Calculated properties

| Crystal | Space group | Case | experimental value | Theory | Remark | Result |
|---|---|---|---|---|---|---|
| ordered AlP0.75Sb0.25 | No. 160 | - | - | HSE06 | doubtful: it includes the strain energy of another functional's geometry | formation energy per atom -0.56 eV per atom |
| BaPdTe2 | No. 119 | - | - | WC | - | min. optical phonon freq. at Γ (imag. as negative) 33.76 cm-1 |
| Cu3AsS4 | No. 215 | (111) biaxial strain, ε = +1% | unstrained Cu3AsS4 (Pmn21): volume = 18.27 Å³/atom (diffraction) | PBEsol | - | average volume per atom 18.1 Å^3/atom |
| LaCoGa5 | No. 123 | - | - | r2SCAN | - | formation energy per atom -0.40 eV per atom |
| Ir2AsPO8 | No. 44 | - | - | WC | - | density of states within about 0.4 eV of the Fermi energy 0.258 states/eV per atom; largest single-site spin moment (m_max) 0.000 μ_B |
| Ti2VRh9 | No. 164 | - | - | revTPSS | doubtful: it includes the strain energy of another functional's geometry | mixing energy relative to TiRh3 and VRh3 in the Pm-3m structure -6.894 meV atom⁻¹ |
| Na3Sr3AsSb2 | No. 189 | - | - | r2SCAN | - | electron effective mass m* 0.17 m_0 |
| Ba2Ca6ZnAg3 | I4mm | - | - | PET-OMAD-S (machine-learned potential) | - | GH 13.39 GPa; Young's modulus (Voigt–Reuss–Hill average) 33.71 GPa; highest zone-center phonon frequency of the computed cell 177.2 cm-1; mixing energy relative to BaCa3Zn2 and BaCa3Ag2 in the P4mm structure -1.043 meV atom⁻¹; VRH Poisson's ratio 0.259; polycrystalline longitudinal sound velocity 3.240 km/s |
| ordered NaBr0.25Cl0.75 | No. 38 | - | - | r2SCAN | - | electron effective mass m* 0.48 m_0 |
| MgCdZn2S4 | P3m1 | - | - | r2SCAN | - | crystallographic density Dx 3.776 g/cm3; average nearest-neighbor distance ⟨dNN⟩ 2.376 Å; unit-cell edge length a 3.937 Å; c-axis length 12.96 Å; mean bond length between the S site and its 4 nearest neighbours 2.420 Å |
| ordered Cd0.5Hg0.5S0.75Te0.25 | No. 7 | - | - | r2SCAN | - | average volume per atom 27.9 Å^3/atom |
| Hf3ZrH8 | I4/mmm | - | - | PBEsol | - | average volume per atom 8.6 Å^3/atom |